Calculated properties

Compound & Space group & System & Method & Formation energy from the elements [eV atom⁻¹] & experimental value \\
\hline
Fe8Co & I4/mmm & - & r2SCAN+rVV10 & -0.06 & - \\
Si2Te & I4/mmm & - & r2SCAN & 0.07 & - \\
Al$_8$Sb$_7$N & F$\bar{4}$3m, no. 216 & - & r2SCAN & -0.19 & - \\
AuV$_6$Si & Pm$\bar{3}$, no. 200 & - & r2SCAN+rVV10 & -0.29 & - \\
Zr$_6$CoCl$_{15}$ & Im$\bar{3}$m, no. 229 & - & r2SCAN+rVV10 & -2.05 & - \\
ordered Zr$_{0.5}$Ti$_{0.5}$C & R$\bar{3}$m, no. 166 & - & r2SCAN & -0.93 & - \\
Mo$_8$Ga$_{15}$SbO$_{48}$ & Fmm2, no. 42 & - & r2SCANh & -1.99 & - \\
PtAcI & P$\bar{3}$m1, no. 164 & - & r2SCAN & -1.49 & - \\
Be$_2$PN$_3$ & Cmc2$_1$, no. 36 & - & r2SCAN & -1.16 & - \\
GaZn$_2$CuS$_4$ & Cm, no. 8 & - & HSE06 & -0.82 & - \\
rock-salt LaSe & Fm-3m & - & PBEsol & -2.03 & formation enthalpy -398.5 kJ/mol (298.15 K, derived from measured atomisation enthalpy, Knudsen effusion mass spectrometry) \\
CsYZnTe3 & Cmcm & - & HSE06+D3 & -1.30 & - \\
NiBaGe & Pnma, no. 62 & - & r2SCAN & -0.55 & - \\
double perovskite UMgSr$_2$O$_6$ & - & - & HSE06 & -3.17 & - \\
MnAs$_2$Se$_4$ & R$\bar{3}$m, no. 166 & - & r2SCAN+rVV10 & -0.33 & - \\
RhNi$_3$Si$_4$ & Pm, no. 6 & - & r2SCAN & -0.56 & - \\
NaCl-type RhH & - & - & r2SCAN & 0.05 & - \\
Tm3P2 & P-3m1 & - & r2SCAN+rVV10 & -1.46 & - \\
Co2Ni13 & P-1 & - & r2SCAN & 0.00 & - \\
ScHgCsTe$_3$ & Cmcm, no. 63 & - & r2SCAN+rVV10 & -1.05 & - \\
CdAg$_2$SiO$_4$ & I$\bar{4}$, no. 82 & - & HSE06 & -1.38 & - \\
ZnTi$_3$C$_2$ MAX phase & - & - & r2SCAN & -0.77 & - \\
IrLa$_2$Ge & P2$_1$/m, no. 11 & - & r2SCAN & -0.85 & - \\
WZnMg$_2$O$_6$ & R3, no. 146 & - & r2SCAN & -2.49 & - \\
Au$_2$Pt & I4/mmm, no. 139 & - & r2SCAN & 0.03 & - \\
Ba8MgZn15O24 & Fmm2 & - & r2SCANh & -2.10 & - \\
YNiRh2B & P4/mmm & - & r2SCAN & -0.74 & - \\
Ruddlesden-Popper SnBa$_2$O$_4$ & I4/mmm, no. 139 & - & r2SCANh & -2.61 & - \\
Al$_8$Cu$_4$Lu & I4/mmm, no. 139 & - & r2SCAN & -0.32 & - \\
GaY & Cmcm, no. 63 & nonmagnetic calculation & r2SCAN+rVV10 & -0.77 & GaY (Cmcm): formation enthalpy -140 kJ/mol (powder, high-temperature direct synthesis calorimetry) \\
PdTi$_3$ & P4/mmm, no. 123 & nonmagnetic calculation & r2SCAN & -0.23 & - \\
Rh$_5$Ge$_3$ & Pbam, no. 55 & - & r2SCAN & -0.47 & - \\